{"formula": "La2SnSe5", "sg": "Pbam", "xc": "r2SCAN+rVV10", "atomic volume [A^3/atom]": 25.5}
{"formula": "HfTi2Sb", "sg": "P42/mmc", "xc": "DFT-PBEsol", "atomic volume [A^3/atom]": 18.4}
{"formula": "lithium monoarsenide", "sg": "#14", "xc": "DFT-r2SCAN", "atomic volume [A^3/atom]": 18.1, "experimental value": "volume = 18.01 Å³/atom (diffraction)"}
{"formula": "rock-salt baria", "sg": "#225", "xc": "r2SCANh", "atomic volume [A^3/atom]": 21.2}
{"formula": "Ti2ZnN MAX phase", "xc": "DFT-r2SCAN", "atomic volume [A^3/atom]": 13.0}
{"formula": "K1 N5 Ti4", "sg": "#166", "xc": "DFT-r2SCAN", "atomic volume [A^3/atom]": 10.8}
{"formula": "Ni6AlSn", "sg": "Fm-3m", "xc": "DFT-r2SCAN", "atomic volume [A^3/atom]": 11.8}
{"formula": "Fe5 Ge1", "sg": "#123", "xc": "DFT-r2SCAN", "atomic volume [A^3/atom]": 12.1}
{"formula": "irarsite (IrAsS)", "sg": "#198", "xc": "DFT-r2SCAN", "atomic volume [A^3/atom]": 16.4}
{"formula": "Li1 Rh2 Sm2", "sg": "#71", "xc": "DFT-r2SCAN", "atomic volume [A^3/atom]": 20.4}
{"formula": "K6 Mn1 Te4", "sg": "#186", "xc": "DFT-r2SCAN", "atomic volume [A^3/atom]": 39.9, "experimental value": "volume = 39.30 Å³/atom (diffraction)"}
{"formula": "Mn5 O8", "sg": "#12", "xc": "r2SCAN+U", "atomic volume [A^3/atom]": 10.5, "experimental value": "volume = 10.42 Å³/atom (diffraction)"}
{"formula": "Fe17Ni12", "sg": "I-43m", "xc": "DFT-r2SCAN", "atomic volume [A^3/atom]": 11.5}
{"formula": "Bi1 Ca1 Pd1", "sg": "#62", "xc": "DFT-r2SCAN", "atomic volume [A^3/atom]": 24.2}
{"formula": "Dy1 In1 Pd1", "sg": "#189", "xc": "DFT-r2SCAN", "atomic volume [A^3/atom]": 21.6}
{"formula": "alpha-manganese(II) molybdate", "xc": "r2SCAN+U", "atomic volume [A^3/atom]": 14.4, "experimental value": "volume = 14.23 Å³/atom (diffraction)"}